Computed values

With r²SCAN, we obtain for Fr2MoAgBr6 (space group Fm-3m) a hole mass (harmonic mean over directions) of 2.418 m_e and a largest spin moment on one atom of 2.426 μB.

With LDA, we obtain for SrY2Al9 (space group R-3m) an energy of formation of -0.37 eV per atom.

Calculations on CdZn2S3 (space group I-4m2) (+2.25% biaxial strain in the (001) plane) with AM05+U yield a mean electron mass of 0.16 electron masses.

Calculations on In2GeO (space group R-3m) with HSE yield an energy of formation of -0.48 eV per atom.

With HSE, we obtain for TaHfInC (space group P-3m1) a volume of 16.5 Å³ per atom.

With r²SCAN-L, we obtain for rock-salt ScS (space group Fm-3m) (+1.2% uniaxial strain along [110]) a volume of 17.7 Å³ per atom. Experiment gives unstrained ScS (Fm-3m) a volume of 17.23 Å³/atom (diffraction).

With GGA-PBEsol, we obtain for TiSiC2 (space group P6_3mc) (on the lattice of HfSiC2) a calculated band gap of 1.07 eV.

With SG4, we obtain for HfTi5C3 (space group P31m) a volume of 13.5 Å³ per atom.

Calculations on CoPd2Ni (space group P4/mmm) with r²SCAN+SOC yield a density of states within about 0.2 eV of the Fermi level of 1.031 states/eV per atom, a largest spin moment on one atom of 2.190 μB and a largest orbital moment on one atom, in size of 0.085 μB.

Calculations on lithium metastannate (space group Cmmm) (+1.2% uniaxial strain along [100]) with LDA yield an energy relative to the unstrained cell of 1.157 meV/atom and a uniaxial stress, positive in tension of 2.937 GPa.

Calculations on ScVSi (space group P4/nmm) with r²SCAN yield a calculated band gap of 0.00 eV.

Calculations on Ca2MgSe3 (space group P-3m1) with GLLB-SC yield a hole mass (harmonic mean over directions) of 0.516 m_e.